PET-OMat-S (machine-learned potential) predicts that ScYAl2N4 (Pm) has a volume per atom of 13.5 Å^3/atom.
PET-OMat-S (machine-learned potential) gives ZnLi₂ (P6/mmm, #191) a volume per atom of 15.2 Å^3/atom.
vdW-DF2 predicts that TaWN2 (Pmm2) has a volume per atom of 11.3 Å^3/atom.
GGA-PBE predicts that TiWO₄ (I4̄m2, #119) has a volume per atom of 11.2 Å^3/atom.
r²SCAN gives TaC (P63/mmc) a volume per atom of 13.1 Å^3/atom. When TaC (Fm-3m) is measured, the volume is 11.04 Å³/atom (diffraction).
MACE-MPA-0 (machine-learned potential) gives Co4Cu3Al7 (P3m1) (+0.8% uniaxial strain along [11-20]) a volume per atom of 13.1 Å^3/atom.
GGA-PBE predicts that Sn₅Co₂La₄ (C2/m, #12) has a volume per atom of 26.3 Å^3/atom.
LDA predicts that CrB-type ZrCu has a volume per atom of 16.4 Å^3/atom.
GGA-PBEsol gives wurtzite CdS (P6₃mc, #186) a volume per atom of 24.8 Å^3/atom. As measured, CdS (P63mc) has a volume of 25.12 Å³/atom (diffraction).
MACE-MPA-0 (machine-learned potential) gives SnZrSr₂O₆ (I4/m, #87) (+0.75% (100) biaxial strain) a volume per atom of 14.2 Å^3/atom.
SevenNet-l3i5 (machine-learned potential) gives InAl2N3 (Cc) a volume per atom of 12.2 Å^3/atom.
GGA-PBEsol predicts that Ga₃Te₂S (P3̄m1, #164) (17% unlike-species pairs, P3m1 ordering) has a volume per atom of 22.0 Å^3/atom.
GGA-PBEsol predicts that AlIn₄As₂Sb₃ (Cm, #8) has a volume per atom of 30.8 Å^3/atom.
MACE-MPA-0 (machine-learned potential) gives InZn₂Sc₃O₈ (Cm, #8) (+1.5% (010) biaxial strain) a volume per atom of 13.1 Å^3/atom.
PW91 predicts that CuAu-type BiNa has a volume per atom of 29.2 Å^3/atom.
WC gives HfSrO₃ (Imma, #74) (-3% (001) biaxial strain) a volume per atom of 13.0 Å^3/atom.